Formula	Space group	System	Method	Remark	Result	observed
Cu2CoO4	Fd-3m	-	r2SCAN+U	-	enthalpy of formation -0.82 eV per atom	-
AgCuZnSiSe4	I-4	-	r2SCAN's bands fitted to HSE06's (with spin-orbit coupling)	-	HSE06+SOC band gap of the bands used 1.36 eV	-
scandium cobalt antimonide (Sc6CoSb2)	P-62m	(11-21) slab	DFT (r2SCAN)	-	surface energy γ 1.19 J m⁻²	-
NaSmS2	R-3m	-	hybrid DFT (HSE06)	4f levels left out	calculated bandgap energy 3.11 eV	-
sodium indium selenide (NaInSe2)	R-3m	-	r2SCAN+rVV10	-	V/N 23.7 Å^3/atom	volume 23.79 Å³/atom (diffraction)
barium metavanadate	C222	-	DFT (r2SCAN)	-	magnetic moment 0.00 μB/atom	-
magnesium niobium vanadium oxide (Mg30NbVO32)	P4/mmm	-	r2SCAN+U	-	max. atomic moment 2.23 μB; saturation magnetisation μ_0M_s 0.00 T; ferromagnetic stabilization energy relative to the lowest competing magnetic order -4 meV per magnetic atom	-
strontium nickel tungstate	I4/m	-	DFT (r2SCAN)	-	enthalpy of formation -2.65 eV per atom	-
kesterite CZTSe	I-4	temperature: 300	Boltzmann equation in r2SCAN	-	r2SCAN BTE mode-averaged phonon linewidth normalized by frequency at room temperature 2.54 %; off-diagonal share of the lattice thermal conductivity at room temperature from r2SCAN Boltzmann transport 1.87 %	-
Hf2Nb2C3	R-3m	-	DFT (r2SCAN)	-	incompressibility 238 GPa	-
Sb2Se2S	R-3m	-	r2SCAN+D4	-	incompressibility 33 GPa	-
monoclinic ZrO2	P21/c	-	DFT (r2SCAN)	-	largest eigenvalue of κ_lat (r2SCAN, phonon BTE, T = 300 K) 11.61 W m⁻¹ K⁻¹	-
SrCa3Ni	Pnma	-	DFT (r2SCAN)	-	calculated bandgap energy 0.00 eV	-
In2SiS3	P-1	-	hybrid DFT (HSE06)	-	calculated bandgap energy 1.80 eV	-
DyScS3	Pnma	-	hybrid DFT (HSE06)	4f levels left out	calculated minimum direct band gap 2.94 eV	-
Mg-Zr compound MgZr8	Cmcm	(0 1 0) slab	DFT (r2SCAN)	-	surface energy γ 1.70 J m⁻²	-